DFT results

[B3LYP] AlTa₄C₃ MAX phase (remark: without LO-TO splitting): top zone-centre optical mode = 682 cm^-1; vs measured: highest zone-centre phonon 685 cm⁻¹ (α, highest Raman-active mode, E1g, Raman spectroscopy)
[revTPSS] In₂BP₃O₁₂ (P6₃/m, hexagonal): enthalpy of formation = -2.11 eV per atom
[optB88-vdW] 1T-ZrS₂ (P3̄m1, trigonal): lattice constant a = 3.678 angstrom, cell length c = 5.863 angstrom; vs measured: a = 3.662, c = 5.813 Å (octahedral coordination)
[PBE0] dwornikite (NiSO₄·H₂O): volume = 9.7 A^3/atom; vs measured: volume 9.49 Å³/atom (113 K, diffraction)
[r²SCAN+rVV10] spinel Cr₂CdO₄ (Fd3̄m, cubic) (remark: the highest of several; with HSE06's ε∞): zone-center LO phonon frequency = 695 cm^-1
[r²SCANh] vanadium silicide V₅Si₃ (I4/mcm, tetragonal): V spin magnetic moment m_s = 0.00 μ_B
[PBEsol] Os2Si3 (Pbcn): volume = 13.9 A^3/atom; vs measured: volume 13.74 Å³/atom (diffraction)
[revPBE+D3] EuTiO3 (Pm-3m): Eu spin magnetic moment m_s = 6.63 μ_B
[rVV10] Fe₂Ca₃Si₃O₁₂ (Ia3̄d, cubic): calculated band-gap energy = 0.90 eV
[PBE0] NaCl-type LiBr: Γ-point TO mode frequency = 146 cm^-1; vs measured: zone-centre TO phonon 170.9 cm⁻¹ (300 K)
[optB88-vdW] tetragonal CsAuCl3 perovskite (I4/mmm): enthalpy of formation = -1.28 eV per atom
[BEEF-vdW, with its ensemble's spread] ZrI3 (Pmmn): enthalpy of formation = -0.96 eV per atom; vs measured: ZrI3 (phase not stated): formation enthalpy -397.48 kJ/mol (298 K)